DFT results

rhombohedral gallium aluminum arsenide (Ga2Al5As7) (space group R3m) / AM05 / computed direct gap Eg,dir: 1.320 eV
tetragonal MoRu3Cu2 intermetallic (space group P4/mmm) / r²SCAN / E_f: 0.30 eV/atom
α-YSF (space group P4/nmm) / Hartree-Fock+SOC / V/N: 17.2 Å3/atom; vs observed: YSF (P63/mmc): volume 19.88 Å³/atom (diffraction)
hexagonal sodium rhodium boride (NaRh3B) (space group P6/mmm), on the lattice of NaPt3B / mBEEF / density of states N(E) averaged over approximately EF ± 0.2 eV: 0.904 states/eV per atom
Ti2MoSi6 (space group C222) / r²SCAN / E_f: -0.51 eV/atom
Cs5AuBr4 (space group I4/mmm) / r²SCAN / minimum optical phonon frequency ω_min at the Γ point (imaginary modes negative): 12.53 cm-1 / ε∞ (isotropic average): 2.660 / orientationally averaged refractive index in the long-wavelength limit: 1.631 / birefringence n∥ − n⊥ relative to the optic axis: -0.018
trigonal Al4Ga2P5As (space group P3m1) / HSE06 / computed direct gap Eg,dir: 2.587 eV
orthorhombic Bi2TeO6 (space group Ccce) / PBEsol / E_f: -1.13 eV/atom